First-principles data

PBE0 run on Ge2SSe3Sn2 (space group Pm, no. 6), +1.6% biaxial strain parallel to (001) finished: calculated smallest direct gap = 1.976 eV
AM05 run on CuPt-ordered AsGa2P (space group R3m, no. 160) finished: calculated band gap = 0.92 eV [lab value: GaP0.5As0.5 (alloy, F-43m): band gap 2.05 eV]
DFT-PBEsol run on HfN3TiV (space group I4mm, no. 107) finished: lattice constant a = 3.032 Å, lattice constant c = 12.92 Å, density = 8.930 g/cm³, mean distance to the nearest neighbour = 2.053 Å, shortest distance from Ti to its first shell of neighbours = 1.992 Å, longest distance from Ti to its first shell of neighbours = 2.295 Å
HSE06@PBE run on Al3InP4 (space group Amm2), +2.25% uniaxial strain along [100] finished: calculated band gap = 2.25 eV
DFT-PBE run on PW (space group F-43m, no. 216) finished: volume = 19.9 Å³/atom [lab value: PW (Pnma): volume 14.39 Å³/atom (diffraction)]
DFT-PBEsol run on SrBaHf2O6 (space group Fm-3m) (remark: without LO-TO splitting) finished: highest zone-center phonon = 846 cm-1
PW91 run on O9Pb3SnTi2 (space group P-3m1, no. 164) (remark: doubtful: it includes the strain energy of another functional's geometry) finished: formation energy = -2.00 eV/atom
DFT-PBEsol run on CrN2Nb (space group R-3m, no. 166) finished: volume = 9.4 Å³/atom
DFT-PBEsol run on YFeO3 (space group P63/mmc), +4.5% biaxial strain in the (0001) plane (remark: not the ground state) finished: density of states within about 0.2 eV of the Fermi level = 0.474 states/eV per atom, spin polarisation near the Fermi level = 16.43 %, largest spin moment on one atom = 2.999 μB, energy relative to the unstrained cell = 22.61 meV/atom, mean in-plane stress, positive in tension = 6.430 GPa
RPBE run on W2MoSi6 (space group C222), -2% biaxial strain in the (001) plane (remark: doubtful: so small a gap may close between the k-points) finished: calculated band gap = 0.04 eV
DFT (LDA) run on As2PbSn (space group R3m, no. 160), with the lattice vectors of PbSnP2 finished: density of states within about 0.2 eV of the Fermi level = 0.194 states/eV per atom, mean Fermi velocity = 3.579 10⁵ m/s
hybrid DFT (HSE06) run on GaInN2 (space group P-4m2, no. 115) finished: calculated band gap = 1.55 eV [lab value: In0.5Ga0.5N (alloy, wurtzite, P63mc): band gap 1.75 eV (film, 295 K, optical absorption)]
rev-vdW-DF2 run on CrPtTe4 (space group P2/m), at 8 GPa finished: lattice constant a = 5.290 Å, lattice constant b = 3.879 Å, lattice constant c = 6.664 Å, density = 9.197 g/cm³, mean distance to the nearest neighbour = 2.640 Å, shortest distance from Cr to its first shell of neighbours = 2.631 Å
PBE+D3(BJ) run on WMo3Se3S3Te2 (space group Pm) finished: volume = 20.0 Å³/atom
DFT-PBE run on hexagonal LaCl3 (space group P63/m), +3.6% biaxial strain in the (0001) plane finished: volume = 28.4 Å³/atom
PET-OMAD-S (machine-learned potential) run on Ca3OSi (space group Imma, no. 74), -2% biaxial strain parallel to (001) finished: volume = 19.6 Å³/atom [lab value: unstrained Ca3OSi (Pnma): volume 20.98 Å³/atom (diffraction)]